Calculated properties

tetragonal Cu₄La (I4/mmm) was studied in HSE06 hybrid DFT, where its calculated energy band gap equals 0.0 eV.
In experiments on AlSrNaF6 (Pna21), the volume is 12.72 Å³/atom (diffraction). Within HSE06 hybrid DFT, trigonal AlSrNaF₆ (P312) is found to have a cell volume per atom of 14 Å³ per atom.